formula & space group & case & theory & remark & result & expt. \\
\hline
GaAlAsSb & Pmc21 & - & DFT-PBEsol & without LO-TO splitting & highest zone-center phonon 347 cm-1 & - \\
Sn2AlNbO6 & Pmm2 & on the lattice of Pb2AlNbO6 & DFT-HSE06 & - & calculated smallest direct gap 2.300 eV & - \\
zinc phosphide ZnP$_2$ & P6$_3$/mmc & lattice parameters set to HgP$_2$ values & DFT-r2SCAN & doubtful: it relaxed to a cell whose proportions differ from the given one's by over 8% & lowest optical phonon at the zone centre (negative if imaginary) -33.26 cm⁻¹ & - \\
calcium silver phosphide CaAg$_4$P$_2$ & Cmmm & under 10 GPa & HISS & - & density of states within about 0.2 eV of the Fermi level 0.161 states/eV per atom & - \\
iron boride FeB & Pnma & lattice parameters set to VB values & OFR2 & - & density of states within about 0.2 eV of the Fermi level 0.666 states/eV per atom; spin polarisation near the Fermi level -43.39 %; largest spin moment on one atom 2.065 μB & unstrained FeB (Pnma): ordered moment 1.1 μB (for Fe, 4 K, magnetisation) \\
HfTiZnIn intermetallic & P4mm & - & DFT-HSE06 & - & density of states within about 0.2 eV of the Fermi level 0.794 states/eV per atom; mean Fermi velocity 3.095 10⁵ m/s & - \\
Ge1 Hf3 O8 & C2/m & - & revTPSS & - & calculated smallest direct gap 2.533 eV & - \\
B1 Ga3 P4 & Pmm2 & - & DFT-PBEsol & - & electron effective mass 0.39 m_e & - \\
Ta2O5 & C2/m & at 12 GPa & DFT (LDA) & - & volume 12.6 Å³/atom & Ta2O5 (Pmmm) at ambient pressure: volume 12.73 Å³/atom (diffraction) \\
strontium lead selenide SrPbSe$_2$ & P4/mmm & - & DFT-PBEsol & - & formation energy -1.32 eV/atom & - \\
Al1 Ga1 N1 P1 & P3m1 & - & DFT-PBEsol & - & elastic constant C44 48.33 GPa; Poisson's ratio (Hill average) 0.300; Vickers hardness (empirical estimate) 7.649 GPa; longitudinal speed of sound in a polycrystal 6.818 km/s; transverse speed of sound in a polycrystal 3.646 km/s; elastic Debye temperature 486.9 K & - \\
NiPt$_2$Pd intermetallic & P4/mmm & - & EAM (force field) & - & bulk modulus 236 GPa & - \\
Mg1 Na2 S4 Si1 & I-42m & - & DFT-PBEsol & - & lowest optical phonon at the zone centre (negative if imaginary) 85.99 cm⁻¹ & - \\
Al4 C1 O4 & Cmc2$_1$ & biaxially strained by +1% in the (001) plane & HISS & - & calculated band gap 5.85 eV & - \\
CaMgSe2 & R-3m & - & DFT-PBEsol & - & static dielectric constant 14.2 & - \\
Ca2La4Sn2PN & I4/mmm & - & MS0 & - & calculated band gap 0.00 eV & - \\